First-principles data

## Ti3RuAl3Sn2 [No. 189]
r²SCAN results
computed band gap Eg: 0.00 eV

## potassium hydrosulfide [No. 11]
PBEsol results
lowest zone-center optical phonon frequency (negative if imaginary): 47.42 cm-1
direction-averaged optical dielectric constant: 2.975
zero-frequency electronic refractive index (directional average): 1.725

## Nb4ZnAlN2 [No. 187]
PBEsol results
formation enthalpy: -0.74 eV/atom

## NbPt2 [No. 71], +3% uniaxial strain along [010]
CHGNet 0.3.0 (machine-learned potential) results
volume per atom: 16.3 Å^3/atom
experiment: unstrained NbPt2 (Immm): volume 15.60 Å³/atom (diffraction)

## Ba2Ag2AsBi [No. 187]
PET-MAD-S 1.6 (machine-learned potential) results
lowest zone-center optical phonon frequency (negative if imaginary): 34.76 cm-1

## CaAg3Ga2 [No. 65]
r²SCAN results
computed band gap Eg: 0.00 eV

## delafossite copper indium oxide, +3.6% shear strain between [0001] and [1-100]
r²SCAN results
E_strain: 1.037 meV/atom
shearing stress (τ): 0.675 GPa

## Ba2NiN2 [No. 69]
HSE06 results
magnetization M: 0.00 μB per atom

## MgZn3Se3Te [No. 156], +0.5% biaxial strain in the (11-20) plane
r²SCAN results
lowest zone-center optical phonon frequency (negative if imaginary): 40.17 cm-1

## Nb2Pd3 [No. 71], +1.5% uniaxial strain along [010]
MACE-MPA-0 (machine-learned potential) results
remark: without LO-TO splitting
highest optical phonon frequency at Γ: 179 cm-1

## tetragonal strontium zirconate
r²SCAN results
direction-averaged optical dielectric constant: 4.245
zero-frequency electronic refractive index (directional average): 2.060
signed birefringence (nε − nω): 0.026

## Y4Zr [No. 87]
PBEsol results
volume per atom: 28.6 Å^3/atom